formula & symmetry & case & experiment & method & remark & result \\
\hline
ZrGeO4 & I41/a & ion: O, by: vacancy, directions: 1 & - & a learned potential (on structures that it relaxed and DFT didn't) & - & diffusion barrier of oxygen vacancies along the easiest route, computed with a machine-learning force field (MLFF) 1.39 eV \\
Ra2PO2N2H & Pnma & (001) surface & - & band alignment in G0W0 (on r2SCAN's bands) & - & ionisation potential of the most stable crystal face from one-shot GW 4.03 eV; G0W0 electron affinity -1.03 eV \\
RePtN$_{2}$ & P6$_{3}$/mmc & (10-10) face & - & DFT (PBEsol) & - & surface energy γ 2.65 J m⁻² \\
BaSrAl2Ge2N6 & Pmc21 & (110) surface & - & DD-RSH-CAM, as a correction to r2SCAN & about 0.9 eV more on a face of like energy & ionisation potential of the most stable crystal face calculated with DD-RSH-CAM 3.39 eV; DD-RSH-CAM electron affinity -0.43 eV \\
Zn$_{41}$Hf$_{4}$Sc$_{18}$ & P1 & - & - & r2SCAN meta-GGA & - & E$_{form}$ -0.36 eV/atom \\
Bi$_{2}$O$_{3}$ & P2$_{1}$2$_{1}$2 & - & Bi2O3 (P-421c): volume = 16.91 Å³/atom (diffraction) & r2SCAN meta-GGA & - & V/N 18.1 Å³ per atom \\
Ta$_{2}$HfO$_{7}$ & Pnna & - & - & r2SCAN meta-GGA & - & volumetric mass density 8.87 g/cc; E$_{compound}$ − E$_{competing}$ phases 33 meV per atom; cohesive energy per atom 7.49 eV/atom \\
Nb$_{4}$C$_{3}$ & C2/c & (22-1) face & - & r2SCAN+rVV10 & - & work function φ 3.46 eV \\
CdSiAs$_{2}$ & Pca2$_{1}$ & - & - & HSE06 with spin-orbit coupling where it matters, averaged at 300 K, over all directions & - & direction-averaged hole mass from HSE06 0.46 m0 \\
Re$_{3}$W$_{23}$GeAs & P4mm & - & - & r2SCAN meta-GGA & - & volumetric mass density 18.62 g/cc; cohesive energy per atom 7.55 eV/atom; density of states at the Fermi level 0.532 per eV per atom \\
Sr6Ga2As2Se5 & R-3m & - & - & r2SCAN+rVV10 & - & V/N 28.2 Å³ per atom \\
Al$_{2}$Zn$_{2}$S$_{5}$ & P2$_{1}$ & - & - & HSE06 hybrid DFT & - & computed smallest direct band-gap energy E$_{g}$,dir 4.27 eV \\